[mTASK] tetragonal HfCrIr6 (space group P4/mmm, tetragonal): net spin moment = 0.00 μB per atom
[DFT-HSE06] MnFe3 (space group P4/mmm): net spin moment = 2.91 μB per atom
[PBEsol+U+SOC] trigonal Pu2O2Te (space group P-3m1, trigonal): net spin moment = 1.86 μB per atom
[DFT-PBEsol] tetragonal IrCo8 (space group I4/mmm, tetragonal), pressure: 16 GPa: net spin moment = 1.33 μB per atom
[DFT-r2SCAN] hexagonal Rh4Co5Ni (space group P-6m2, hexagonal): net spin moment = 1.25 μB per atom
[SCAN] BiFeO3 (space group P4mm), +3% uniaxial strain along [100], other dimensions held: net spin moment = 0.00 μB per atom; vs expt.: BiFeO3 (perovskite): saturation moment per atom 0.01 μB (in a saturating field, 5 K, weak ferromagnetism of canted antiferromagnet, epitaxial film, SQUID magnetometry)
[DFT-r2SCAN] tetragonal WFe6Ir (space group P4/mmm, tetragonal): net spin moment = 1.93 μB per atom
[DFT-PBEsol] rhombohedral Ni2Cu4Al (space group R3m, rhombohedral): net spin moment = 0.04 μB per atom
[MS0] L12 CoPt3, up-up-down-down spin configuration: net spin moment = 0.00 μB per atom; vs expt.: Co0.25Pt0.75 (Pm-3m): saturation moment per atom 0.7 μB
[optB88-vdW+SOC] ZrVS3Se (space group Pm), -1.5% uniaxial strain along [010]: net spin moment = 0.17 μB per atom
[DFT-HSE06] Rb3MnO4 (space group I-42m), on the lattice of K3MnO4: net spin moment = 0.25 μB per atom
[rev-vdW-DF2] rhombohedral V3ZrS8 (space group R-3m, rhombohedral): net spin moment = 0.17 μB per atom
[DFT-PBEsol] tetragonal Hf2Ir2CoNiAl2 (space group P-4m2, tetragonal), uniaxial [100] strain of -1%: net spin moment = 0.13 μB per atom
[DFT-r2SCAN] CoPt6In (space group P4/mmm), +1% biaxial strain in the (001) plane (remark: not the ground state): net spin moment = 0.43 μB per atom
[DFT-r2SCAN] tetragonal Fe6GaTl (space group P4/mmm, tetragonal): net spin moment = 1.92 μB per atom
[DFT-r2SCAN] orthorhombic KNp2Se6 (space group Immm, orthorhombic): net spin moment = 0.78 μB per atom
[DFT-HSE06] CaCoSb2 (space group P4/nmm), at 6 GPa: net spin moment = 0.44 μB per atom
[DFT-PBEsol] rhombohedral Lu3Fe2Co6Ni (space group R-3m, rhombohedral): net spin moment = 0.94 μB per atom
[optB88-vdW] orthorhombic TiMnPdCd (space group Pmmm, orthorhombic), (010) in-plane biaxial strain of +1.5% (remark: doubtful): net spin moment = 0.28 μB per atom
[DFT-PBEsol] tetragonal LaFeSnN (space group P4/nmm, tetragonal), collinear AFM, moments changing sign from one (001) plane to the next: net spin moment = 0.00 μB per atom
[DFT-r2SCAN] MnB2 (space group P6/mmm), +2.4% uniaxial strain along [0001], other dimensions held: net spin moment = 0.00 μB per atom; vs expt.: unstrained MnB2 (P6/mmm): saturation moment per atom 0.19 μB (per Mn atom, corrected for Mn3B4 impurity)
[PBEsol+SOC] Fe5Ga2Al (space group I4/mmm), spins ferromagnetic: net spin moment = 0.92 μB per atom
[DFT-PBEsol] orthorhombic CsPrCdSe3 (space group Cmcm, orthorhombic), (001) in-plane biaxial strain of -3%: net spin moment = 0.33 μB per atom
[DFT-r2SCAN] Ba3SrMn2O6 (space group C2), on the lattice of Ba3SrCu2O6: net spin moment = 0.60 μB per atom